Mo2VZr3Ge4 in Amm2, orthorhombic | r²SCAN | ΔHf -0.56 eV atom⁻¹
Nb3Si2 (100) in P4/mbm, tetragonal, t_film = 10.1 Å | PBEsol | work function φ 4.36 eV
Ag4Cu3 in I4mm, (100) surface, 7.1 Å film | r²SCAN | nearest-neighbor distance averaged over all atoms 2.577 Å | height difference between the highest and lowest nuclei in the film 7.365 Å | shortest interatomic distance 2.381 Å
Cs2TeI4 in I4/mmm, tetragonal, neutral vacancy on the tellurium sublattice (V_{Te}), 28-atom supercell | r²SCAN+D3(BJ)-ATM | maximum atom-resolved spin moment 0.230 μ_B
GaIn4As5 in R3m, rhombohedral | PBEsol+D3(BJ) | theoretical energy gap 0.00 eV; vs measured: In0.8Ga0.2As (alloy, zinc blende, F-43m): band gap = 0.56 eV (film, 77 K, photoluminescence)
Cu6ZrHf (11-20) in R-3, rhombohedral, t_film = 11.1 Å | vdW-DF3-opt2 | work function φ 5.01 eV
HfZr2S3Se3, neutral Zr vacancy (site 2 of 2) in a sheet, 27-atom cell | HSE06 | theoretical width of the largest electronic gap close to EF 2.192 eV | theoretical HOMO-LUMO gap 2.192 eV
Sr2KCsSTe2 in Cm, monoclinic | BEEF-vdW (remark: doubtful: the cell and its end members may not have kept one structure) | mixing energy relative to Cs2Sr2STe2 and K2Sr2STe2 in the C2/m structure 18.02 meV atom⁻¹
ZrTi2NiSi4 in Pm, V substituting for Zr, 1 in 4 | HSE06 (remark: doubtful: the average over energy may be far from the value at the Fermi level itself, and can even change the other way) | D(E) averaged from about 0.4 eV below to about 0.4 eV above EF 0.386 states/eV per atom
Zr8Ge2C3N3 in P-3m1, trigonal, neutral vacancy on the carbon sublattice (V_{C}) (site 2 of 2), 48-atom supercell | HSE06 | D(E) averaged from about 0.4 eV below to about 0.4 eV above EF 0.292 states/eV per atom
Nb4N5 in I4/m, tetragonal | PET-OMAD-S (machine-learned potential) | ΔHf -1.25 eV atom⁻¹
ZnSnS2, substitutional indium on the zinc site (In_{Zn}) in a sheet, site fraction 1/8 | HSE06 (remark: doubtful) | CBM depth below vacuum 4.44 eV
Ni2Si in P-62m, hexagonal, substitutional aluminum on the silicon site (Al_{Si}) (11-fold site), site fraction 1/9 | PBEsol | D(E) averaged from about 0.4 eV below to about 0.4 eV above EF 0.496 states/eV per atom
La4SOSe4 in Amm2 | SevenNet-l3i5+D3(BJ) (machine-learned potential) | Debye temperature (elastic) 241.8 K
NbTa3Y2Ge4 in C222, orthorhombic | r²SCAN | average distance between Nb and its 8 nearest neighbours 2.762 Å
MoWGeSi3 in P4mm, tetragonal, substitutional indium on the silicon site (In_{Si}) (next to 1 Ge, 4 Mo, 4 Si and 1 W), doped with 8.33% indium and biaxially strained by +0.75% in the (001) plane | PBEsol | lattice parameter along the a axis 3.249 Å | unit-cell parameter c 8.016 Å | avg. dopant–NN distance (10 neighbors) 2.708 Å | per-atom volume change ΔV/V0 1.537 %
Ag2GeTe3 in Cc, monoclinic | PBEsol | incompressibility 45 GPa
Zn3Ag9La in P-1, triclinic, substitutional lead on the silver site (Pb_{Ag}) (10-fold site), site fraction 1/18 | PBEsol | D(E) averaged from about 0.4 eV below to about 0.4 eV above EF 0.390 states/eV per atom
AlRu4Ti3 (100) in I4/mmm, tetragonal, t_film = 10.7 Å | PBEsol | surface energy σ 2.81 J m-2
BiCaO2Cl (110) in P2_1/m, monoclinic, t_film = 10.2 Å | HSE06 | CBM depth below vacuum 2.66 eV
InAgCa2 in Fm-3m, cubic, neutral silver on the indium site (Ag_{In}), 32-atom supercell | r²SCAN | D(E) averaged from about 0.4 eV below to about 0.4 eV above EF 0.579 states/eV per atom
Fe13Co2Pt in P4/mmm | PET-OMat-S (machine-learned potential) | elastic stiffness c44 109.1 GPa | Poisson's ratio (Hill) 0.283
θ-TaN in P-6m2 | GAM | D(E) averaged from about 0.4 eV below to about 0.4 eV above EF 0.043 states/eV per atom
Y2TeS in P63/mmc | PBEsol | V/N 23.9 Å^3/atom